Calculated properties

Task: estimate the rMS-RPBEl result for rhombohedral La4Sc (R-3m, rhombohedral).
Answer: density of states within about 0.2 eV of the Fermi level 1.582 states/eV per atom

Q: What does DFT (PBEsol) give for W2MoSiC4 (P3m1)?
A: The elastic constant C33 is 464.2 GPa, the elastic constant C44 is 35.10 GPa, the Poisson's ratio (Hill average) is 0.390, the longitudinal speed of sound in a polycrystal is 5.872 km/s, the transverse speed of sound in a polycrystal is 2.493 km/s and the elastic Debye temperature is 366.9 K.

Task: estimate the DFT (PBEsol) result for high-pressure delta-divanadium pentoxide (biaxial ε_∥ = +4.5%, (010) plane).
Answer: energy relative to the unstrained cell 31.74 meV/atom and mean in-plane stress, positive in tension 10.55 GPa

Q: What does HISS give for orthorhombic BaAg2SnO4 (I222, orthorhombic)?
A: The calculated smallest direct gap is 2.908 eV.

Task: estimate the r2SCAN+D3(BJ)-ATM result for γ-TiCu (P4/nmm, tetragonal) (biaxial ε_∥ = -2.4%, (100) plane).
Answer: density of states within about 0.2 eV of the Fermi level 0.559 states/eV per atom, mean Fermi velocity 3.978 10⁵ m/s, energy relative to the unstrained cell 10.21 meV/atom and mean in-plane stress, positive in tension -4.920 GPa

Q: What does PBEsol+D3(BJ) give for rhombohedral C3H12GaN (R3m, rhombohedral)?
A: The calculated band gap is 5.47 eV.

Q: What does PET-MAD-S 1.6 (machine-learned potential) give for PtCdAgZn (P4mm)?
A: The elastic constant C44 is 31.26 GPa, the Poisson's ratio (Hill average) is 0.373, the longitudinal speed of sound in a polycrystal is 3.313 km/s, the transverse speed of sound in a polycrystal is 1.492 km/s and the elastic Debye temperature is 195.8 K.

Task: estimate the HSE12s result for orthorhombic Mg5Y (Cmmm, orthorhombic).
Answer: calculated band gap 0.00 eV

Q: What does PBEsol+SOC give for cubic Mo2Rh (Fd-3m, cubic)?
A: The calculated band gap is 0.00 eV.

Task: estimate the PET-OMat-S (machine-learned potential) result for orthorhombic TaWCoRu5 (Immm, orthorhombic).
Answer: volume 14.2 Å³ per atom

Task: estimate the rVV10 result for CuAgBr2Cl2 (C2) (remark: not the ground state).
Answer: net moment 0.06 μB per atom

Q: What does MACE-MPA-0 (machine-learned potential) give for L12 ZrPt3 (Pm-3m) (+1.5% biaxial strain in the (001) plane)?
A: The volume is 16.8 Å³ per atom.
Experimentally, unstrained ZrPt3 (Pm-3m) has a volume of 15.88 Å³/atom (diffraction).